First-principles data

MACE-MPA-0 (machine-learned potential) gives ordered Sn₀.₂₅Ge₀.₁₂₅Si₀.₆₂₅ in Cm, monoclinic a bulk modulus K of 68 GPa.
DFT (PBE) predicts that ordered Sn₀.₅Ge₀.₅N in R3m, rhombohedral has a m_h* (harmonic average over directions) of 1.022 m_e, an elastic modulus C11 of 204.9 GPa, an elastic modulus C12 of 58.96 GPa, an elastic modulus C13 of 0.68 GPa and an elastic modulus C33 of 5.63 GPa.
DFT (r2SCAN) predicts that HfVO₄ in Cmmm, orthorhombic (+0.75% uniaxial strain parallel to [001]) has a highest spin moment of any atom of 1.019 Bohr magnetons.
DFT (r2SCAN) gives Nb3Mo3C4 in P4mm (+0.8% biaxial strain in the (001) plane) a strain perpendicular to the (001) plane of -0.487 %.
DFT (PBEsol) predicts that TbTe₂ in P4/nmm, tetragonal (+1.5% isotropic strain within the (001) plane) has a V/N of 28.8 A^3/atom.
revPBE gives HfTi₂O₆ in I4/mmm, tetragonal (remark: doubtful: it includes the strain energy of another functional's geometry) a heat of formation of -2.71 eV/atom.
DFT (r2SCAN) gives CdHgZn3S5 in R3m a theoretical smallest valence-to-conduction band gap at the same k-point of 1.167 eV.
Experiment gives GaAs (F-43m) a bulk modulus of 74.8 GPa. GFN1-xTB (tight binding) gives 2H-GaAs a bulk modulus K of 56 GPa.
DFT (r2SCAN) gives YGe₃ in Cmcm, orthorhombic (-1% isotropic strain within the (001) plane) a longest Ge bond length in the first coordination shell of 2.995 angstrom and a strain perpendicular to the (001) plane of 0.633 %.
Experimentally, GeSe2 (amorphous) has a density of 4.16 g/cm³ (293 K). rVV10 predicts that GeSe2 in Pa-3 has a crystallographic density D_x of 4.852 g/cc, an avg. NN distance r_NN of 2.579 angstrom, an a of 6.809 angstrom and a minimum distance from Ge to any other atom of 2.879 angstrom.
Experiment gives ScAlO3 (perovskite, Pnma) a longitudinal speed of sound of 10.08 km/s (isotropic aggregate value) and a transverse speed of sound of 5.72 km/s (isotropic aggregate). rigid-ion Morse (force field) gives ScAlO3 in R3c an elastic modulus C44 of 95.62 GPa, a Poisson's ratio (Hill) of 0.285, a polycrystalline longitudinal elastic wave velocity v_l of 9.433 km/s, a transverse sound velocity v_t of the polycrystalline aggregate of 5.173 km/s and an elastic Debye temperature θ_D of 796.0 K.
DFT (PBE) predicts that Al₃PAsSb in P3m1, trigonal has a m_h* (harmonic average over directions) of 0.244 m_e, a Hill-averaged shear modulus G_H of 36.98 GPa, a VRH Young's modulus of 92.87 GPa, an elastic modulus C11 of 118.0 GPa and an elastic modulus C12 of 37.64 GPa.
DFT (PBE) predicts that Ba₂SrTi₃O₉ in Cmmm, orthorhombic (at 16 gigapascals) (remark: doubtful) has a m_h* (harmonic average over directions) of 1.130 m_e.
DFT (PBEsol) gives CoRuGeSi in Pmn21 an average DOS within approximately ±0.2 eV of the Fermi level of 0.570 states/eV per atom, a spin polarisation near the Fermi level of -12.50 % and a highest spin moment of any atom of 0.441 Bohr magnetons.
PBE+U gives MnWO₅ in P4/n, tetragonal a highest spin moment of any atom of 3.160 Bohr magnetons.
HSE06@PBE gives Hf3GeO8 in Cmmm (at 3 GPa) a theoretical smallest valence-to-conduction band gap at the same k-point of 2.918 eV.
DFT-LDA gives NaBiTe₂ in I4₁/amd, tetragonal ([110]–[001] shear strain: +2.25%) (remark: doubtful: the cells may differ in a second way, such as a distortion that only some of them made, so their differences needn't come from the stated change) an E(ε) − E(0) of 0.102 meV per atom and a shear stress component of 0.222 GPa.
DFT (PBEsol) predicts that LaBiAl₂O₆ in R32, rhombohedral (+3% isotropic strain within the (0001) plane) has a strain perpendicular to the (0001) plane of -1.477 %.
PET-OMat-S (machine-learned potential) gives CdGa₂S₄ in Fd3̄m, cubic a Hill-averaged shear modulus G_H of 25.57 GPa, a VRH Young's modulus of 68.39 GPa, an elastic modulus C11 of 81.72 GPa, an elastic modulus C12 of 64.40 GPa, an elastic modulus C44 of 50.73 GPa and a Poisson's ratio (Hill) of 0.338.
DFT (r2SCAN) predicts that LaPd2 in P6/mmm (+1% biaxial strain in the (0001) plane) has an average DOS within approximately ±0.2 eV of the Fermi level of 0.515 states/eV per atom and an average electron speed at the Fermi level of 4.730 10⁵ m/s.
r²SCAN0+D4 predicts that Cd3S2Se in P3m1 has a theoretical bandgap energy of 2.45 eV.
GFN1-xTB (tight binding) predicts that LiAg₇ in Fm3̄m, cubic has a polycrystalline longitudinal elastic wave velocity v_l of 3.791 km/s, a transverse sound velocity v_t of the polycrystalline aggregate of 1.595 km/s and an elastic Debye temperature θ_D of 203.3 K.
DFT (PBE) gives an ultrathin sheet of PdNb₂S₄Se₂ a work function Φ of 5.60 eV.
PBE+U gives MgFeF₄ in Cmmm, orthorhombic (-0.75% uniaxial strain parallel to [001]) a highest spin moment of any atom of 3.814 Bohr magnetons, an E(ε) − E(0) of 0.275 meV per atom and an applied uniaxial stress (σ > 0 for tension) of -0.852 GPa.
HSE06@PBE gives BaSr₂P₂O₈ in R3̄m, rhombohedral (+3% isotropic strain within the (0001) plane) a theoretical bandgap energy of 6.74 eV.
As measured, unstrained NbC (Fm-3m) has a zone-centre TO phonon of 17 THz (zone-centre optical mode, TO and LO not distinguished). DFT (PBEsol) predicts that rock salt NbC in Fm3̄m, cubic (cell parameters taken from NbN) (remark: without LO-TO splitting) has a top zone-centre optical mode of 592 1/cm.
PET-MAD-S 1.6 (machine-learned potential) predicts that In₂AlPSb₂ in C2/m, monoclinic has a wavenumber of the lowest-lying optical phonon at the Brillouin zone centre (negative if imaginary) of -202.6 1/cm.
PBE+D3(BJ) gives Mo₄SSe₃Te₄ in P3m1, trigonal an a of 3.362 angstrom, a c of 26.24 angstrom, a crystallographic density D_x of 7.517 g/cc, an avg. NN distance r_NN of 2.587 angstrom, a shortest Se–X distance (X in the first shell) of 2.535 angstrom and a longest Se bond length in the first coordination shell of 2.544 angstrom.
Measurements on unstrained Si3N4 (phase not stated) find a Poisson's ratio of 0.24 (ceramic, hot-pressed), a longitudinal speed of sound of 10.66 km/s (ceramic, sample density 3.15 g/cm3), a transverse speed of sound of 6.1 km/s (ceramic, 298 K, hot-pressed) and a Debye temperature of 1248 K. DFT (PBEsol) gives Si3N4 in Fd-3m (on the lattice of Ge3N4) a Poisson's ratio (Hill) of 0.050, a polycrystalline longitudinal elastic wave velocity v_l of 10.09 km/s, a transverse sound velocity v_t of the polycrystalline aggregate of 6.944 km/s and an elastic Debye temperature θ_D of 1046 K.
Experiment gives In0.5Ga0.5N (alloy, wurtzite, P63mc) a band gap of 1.75 eV (film, 295 K, optical absorption). DFT (PBE) gives ordered In₀.₅Ga₀.₅N in F4̄3m, cubic (remark: doubtful: the gap is so narrow that the bands may be crossed or inverted) a theoretical bandgap energy of 0.14 eV.
DFT (PBEsol) gives Zr3Si3N8 in R3 a theoretical bandgap energy of 2.42 eV.
When AgAl (R-3m) is measured, the volume is 17.18 Å³/atom (diffraction). DFT (r2SCAN) predicts that AgAl in Fd-3m has a V/N of 16.9 A^3/atom.